{"compound": "rhombohedral Sn5Ge2Si3", "space_group": "R3m", "system": "under 1 GPa pressure", "method": "HISS", "volume [Å³/atom]": 26.9}
{"compound": "cubic BiScBa2O6", "space_group": "Fm-3m", "method": "r2SCAN+rVV10", "formation energy [eV/atom]": -2.76}
{"compound": "trigonal In2Ti6N", "space_group": "P-3m1", "method": "PET-OMat-S (machine-learned potential)", "lowest optical phonon at the zone centre (negative if imaginary) [cm⁻¹]": 98.76}
{"compound": "tetragonal AlGa2BN4", "space_group": "P-42m", "method": "LDA", "elastic constant C13 [GPa]": 177.9, "elastic constant C33 [GPa]": 350.2, "elastic constant C44 [GPa]": 197.4, "Poisson's ratio (Hill average)": 0.244, "Vickers hardness (empirical estimate) [GPa]": 22.27, "longitudinal speed of sound in a polycrystal [km/s]": 9.168}
{"compound": "trigonal Lu3N2", "space_group": "P-3m1", "system": "at the lattice parameters of Sc3N2", "method": "r2SCAN+SOC", "density of states within about 0.2 eV of the Fermi level [states/eV per atom]": 0.250}
{"compound": "CrPb2", "space_group": "P6222", "method": "PBEsol", "remark": "not the ground state", "volume [Å³/atom]": 24.6}
{"compound": "trigonal Y3SbBi2", "space_group": "P-3m1", "method": "PBEsol", "formation energy [eV/atom]": -1.05}
{"compound": "hexagonal BiCa", "space_group": "P6_3/mmc", "method": "r2SCAN+SOC", "density of states within about 0.2 eV of the Fermi level [states/eV per atom]": 0.322, "mean Fermi velocity [10⁵ m/s]": 7.619}
{"compound": "trigonal Au3KS2", "space_group": "P-3m1", "method": "PBEsol", "remark": "doubtful: two programs disagree under PBEsol", "mean electron effective mass [m_e]": 0.34}
{"compound": "trigonal GaIn2N3", "space_group": "P-3m1", "system": "+2% biaxial (0001) strain at constant perpendicular cell length", "method": "HSE06@PBE", "calculated band gap [eV]": 0.95}
{"compound": "LuNiF6", "space_group": "R-3", "system": "on the lattice of LuRhF6", "method": "TM", "density of states within about 0.2 eV of the Fermi level [states/eV per atom]": 0.456, "spin polarisation near the Fermi level [%]": 100, "largest spin moment on one atom [μB]": 0.929}
{"compound": "rhombohedral RhYF6", "space_group": "R-3", "method": "rev-vdW-DF2", "remark": "doubtful: it relaxed to a cell whose proportions differ from the given one's by over 8%", "hole mass (harmonic mean over directions) [m_e]": 4.303}
{"compound": "hexagonal BaGeP", "space_group": "P-6m2", "method": "PBEsol+D3(BJ)", "volume [Å³/atom]": 24.9}
{"compound": "BaZnOSe", "space_group": "P63mc", "method": "PBEsol", "formation energy [eV/atom]": -1.79}
{"compound": "monoclinic La2Sr2O2Te3", "space_group": "C2/m", "method": "MS0", "mean electron effective mass [m_e]": 0.53}
{"compound": "tetragonal In2BaO4", "space_group": "I4_1/amd", "system": "at the lattice parameters of BaAu2O4", "method": "r2SCAN", "static dielectric constant": 10.4}
{"compound": "orthorhombic Li2GeSe3", "space_group": "Imm2", "method": "B3LYP", "calculated smallest direct gap [eV]": 1.891}
{"compound": "MoSTe", "space_group": "Cm", "system": "-1.5% uniaxial strain along [010]", "method": "r2SCAN+D3(BJ)", "volume [Å³/atom]": 21.8}
{"compound": "orthorhombic AlBAsSb", "space_group": "Pmm2", "system": "uniaxial strain ε = +3% along [001]", "method": "PET-OMat-S (machine-learned potential)", "energy relative to the unstrained cell [meV/atom]": 5.535, "uniaxial stress, positive in tension [GPa]": 2.792}
{"compound": "orthorhombic SnNaCl3", "space_group": "Cmc2_1", "method": "rVV10", "remark": "without LO-TO splitting", "highest zone-center phonon frequency [cm-1]": 237}
{"compound": "orthorhombic RuV5", "space_group": "Cmmm", "system": "-0.75% (100) biaxial strain", "method": "r2SCAN", "lowest optical phonon at the zone centre (negative if imaginary) [cm⁻¹]": 213.5}
{"compound": "VRuSi", "space_group": "P63/mmc", "method": "r2SCAN", "volume [Å³/atom]": 12.9}
{"compound": "orthorhombic MoLuN3", "space_group": "Ama2", "method": "PBEsol", "remark": "without LO-TO splitting", "highest zone-center phonon frequency [cm-1]": 907}
{"compound": "trigonal Li6OTe2", "space_group": "P-3m1", "method": "TASK", "calculated band gap [eV]": 3.13}
{"compound": "tetragonal CuAg2SiTe4", "space_group": "I-42m", "system": "uniaxial strain ε = +3% along [001]", "method": "r2SCAN", "remark": "without LO-TO splitting", "highest zone-center phonon frequency [cm-1]": 320}
{"compound": "orthorhombic Rh5Ru", "space_group": "Cmmm", "method": "MACE-MPA-0 (machine-learned potential)", "bulk modulus [GPa]": 303}
{"compound": "tetragonal Zr2N2O", "space_group": "I4/mmm", "method": "r2SCAN", "volume [Å³/atom]": 17.8}
{"compound": "trigonal Ga5InP6", "space_group": "P31m", "system": "at the lattice parameters of InGa5As6", "method": "ωB97X", "calculated smallest direct gap [eV]": 5.869}
{"compound": "tetragonal BiMgBaF", "space_group": "P4/nmm", "system": "-2% (001) biaxial strain", "method": "optB88-vdW", "calculated smallest direct gap [eV]": 1.320, "lab value": "unstrained BiMgBaF (LaOAgS-type (1111) tetragonal, P4/nmm): band gap 0.9 eV (powder, diffuse reflectance)"}
{"compound": "tetragonal ZnZr5", "space_group": "P4/mmm", "method": "HISS", "lowest optical phonon at the zone centre (negative if imaginary) [cm⁻¹]": 83.65}
{"compound": "wurtzite ZnO", "system": "+2.4% (10-10) biaxial strain", "method": "PBEsol", "lowest optical phonon at the zone centre (negative if imaginary) [cm⁻¹]": 88.54}
{"compound": "triclinic BiIn4Sb3S4", "space_group": "P1", "method": "PET-OMat-S+D3(BJ) (machine-learned potential)", "volume [Å³/atom]": 28.2}